Computed values

compound	space group	system	method	remark	highest Γ-point phonon frequency [cm⁻¹]	measured
Y2SiS	I41/amd	-	MACE-MPA-0 (machine-learned potential)	without LO-TO splitting	294	-
Hg4LaCd	P4/mmm	lattice parameters set to Mg4LaCd values	PET-OMAD-S (machine-learned potential)	without LO-TO splitting	104	-
NaLiSrSiO4	I-4	-	r2SCAN meta-GGA	without LO-TO splitting	876	-
1T-PdSe2	P-3m1	at 2 GPa	r2SCAN+D3(BJ)	without LO-TO splitting	234	PdSe2 (orthorhombic puckered pentagonal layered, Pbca) at ambient pressure: highest zone-centre phonon 271.5 cm⁻¹ (300 K, Raman)
Ge5Si3	Pm	+2.4% biaxial strain in the (001) plane	Tersoff (force field)	without LO-TO splitting	431	-
ZnAl2SiN4	I-42m	lattice parameters set to ZnAl2GeN4 values	PET-MAD-S 1.6 (machine-learned potential)	without LO-TO splitting	766	-
Li2TiCl6	R-3	-	rVV10	without LO-TO splitting	363	-
Ca2CdZn2Te5	I-4m2	-	HSEsol	without LO-TO splitting	249	-
Rb3SeO4H	P-43m	lattice parameters set to Cs3SeO4H values	DFT-LDA	without LO-TO splitting	807	-
RuSn2	I4/mcm	under biaxial strain of -1.6% in the (100) plane	HSE06 hybrid DFT	without LO-TO splitting	253	-
Pt2Ag5	C2/m	-	GGA-PBEsol	without LO-TO splitting	177	-
YNi4Ge	Cmmm	-	HSE06 hybrid DFT	without LO-TO splitting	311	-
NaGeAs	P63mc	-	PET-OMAD-S (machine-learned potential)	without LO-TO splitting	262	-
Zn3S2Se	P-4m2	-	GGA-PBEsol	without LO-TO splitting	325	-
Ti2Zn	P-62m	-	PET-OMat-S (machine-learned potential)	without LO-TO splitting	317	-
Zn3Cd3SeTe5	P3m1	-	PET-MAD-S 1.6 (machine-learned potential)	without LO-TO splitting	202	-
sinoite (Si2N2O)	-	uniaxial [001] strain of -1%	r2SCAN meta-GGA	without LO-TO splitting	1086	-
Zr2V3Ir	R-3m	-	HSEsol	without LO-TO splitting	359	-
SiC	I212121	-	GGA-PBEsol	without LO-TO splitting	864	SiC (3C (zinc blende), F-43m): highest zone-centre phonon 797.5 cm⁻¹ (292 K, FTIR reflectance)
Li2TaBiO6	R3	+1.5% biaxial strain in the (0001) plane	r2SCAN meta-GGA	without LO-TO splitting	783	-
Hf2SiGe	Amm2	-	GGA-PBEsol	without LO-TO splitting	354	-
scheelite-type YVO4	I41/a	-2% biaxial strain in the (100) plane	GGA-PBEsol	without LO-TO splitting	849	unstrained YVO4 (I41/a): highest zone-centre phonon 829 cm⁻¹ (Raman)
Mg2Zn2Se3Te	C2	-	MACE-MPA-0 (machine-learned potential)	without LO-TO splitting	258	-
Zr5Al	Cmmm	lattice parameters set to Zr5In values	r2SCAN meta-GGA	without LO-TO splitting	234	-